Calculated properties

Calculations on the (1 1 0) surface of FeMn<sub>2</sub>Ge (F-43m) (t<sub>film</sub> = 10.0 Å) with PBEsol (remark: doubtful) yield a net spin moment of 0.76 μ_B/atom.

Calculations on Cu<sub>2</sub>UGe<sub>2</sub> (I4/mmm) with PBEsol+SOC yield a net spin moment of 0.43 μ_B/atom. In experiments on it, the saturation moment per atom is 0.348 μB (single crystal, 2 K, SQUID magnetometry).

Calculations on the (110) surface of BaCuMnSe3 (Cmcm) (7.6 Å film) with r2SCAN+rVV10 yield a net spin moment of 0.67 μ_B/atom.

Calculations on FeNi (P4/nmm) with vdW-DF-cx yield a net spin moment of 1.49 μ_B/atom. Measurements on FeNi (alloy, Fm-3m) find a saturation moment per atom of 1.64 μB (magnetic induction).

With PBEsol+SOC, we obtain for AlB2-type GdB<sub>2</sub> a net spin moment of 2.38 μ_B/atom.

With WC, we obtain for Ba2CrNbO6 (Fm-3m) (remark: not the ground state) a net spin moment of 0.30 μ_B/atom.

With rMS-RPBEl, we obtain for CeCsS<sub>2</sub> (R-3m) a net spin moment of 0.25 μ_B/atom.

With WC, we obtain for BaVF6 (R-3) a net spin moment of 0.12 μ_B/atom.

With HSE06, we obtain for a (110) film of TaPd2Zn (about 8 Å thick, with Co for the outermost Pd) a net spin moment of 0.35 μ_B/atom.

Calculations on VHf (Pm-3m) with LDA yield a net spin moment of 0.53 μ_B/atom.

Calculations on the (0 1 0) surface of NiCo (Pnma) (t<sub>film</sub> = 7.9 Å) with PBEsol yield a net spin moment of 1.22 μ_B/atom.

Calculations on the (10-10) surface of Ni<sub>5</sub>Pd (P-62m) (t<sub>film</sub> = 15.1 Å) with HSE12s yield a net spin moment of 0.83 μ_B/atom.

With r2SCAN, we obtain for the (1 1 0) surface of GaMn<sub>4</sub>Hf<sub>5</sub> (P4/mmm) (t<sub>film</sub> = 6.7 Å) a net spin moment of 0.90 μ_B/atom.

Calculations on a slab model of the (101) surface of EuRu2As2 (about 8 Å thick, with Si for the outermost As) with HSE06 yield a net spin moment of 1.42 μ_B/atom.

With PBEsol, we obtain for the (1 1 0) surface of Rh<sub>2</sub>MnSc (Fm-3m) (t<sub>film</sub> = 6.5 Å) a net spin moment of 1.06 μ_B/atom.

With PBEsol, we obtain for AgRhP<sub>2</sub>O<sub>8</sub> (C2/m) a net spin moment of 0.00 μ_B/atom.

Calculations on Ru2CoNi3 (P3m1) with PBEsol+SOC yield a net spin moment of 0.48 μ_B/atom.

With HLE17, we obtain for the (100) surface of Fe4Pt2Pd3 (C2/m) (8.0 Å film) a net spin moment of 1.57 μ_B/atom.

Calculations on CuMnBa<sub>4</sub>Si<sub>6</sub> (Fmm2) with r2SCAN (remark: not the ground state) yield a net spin moment of 0.35 μ_B/atom.

Calculations on the (1 0 0) surface of Ni<sub>6</sub>RhW (I4/mmm) (t<sub>film</sub> = 9.1 Å) with LDA yield a net spin moment of 0.01 μ_B/atom.

With PBEsol, we obtain for a slab model of the (110) surface of NiPtFe<sub>4</sub> (slab thickness of about 8 Å, surface indexed in the ordered cell) a net spin moment of 2.03 μ_B/atom.

With PBEsol, we obtain for the (001) surface of FeCo4Ni7 (P-1) (12.0 Å film) a net spin moment of 1.16 μ_B/atom.

Calculations on the (11-20) surface of Cu<sub>3</sub>Ni<sub>2</sub>Pt (P3m1) (t<sub>film</sub> = 5.2 Å) with HISS yield a net spin moment of 0.32 μ_B/atom.

With MS1, we obtain for VMgO<sub>3</sub> (Cmcm) a net spin moment of 0.20 μ_B/atom.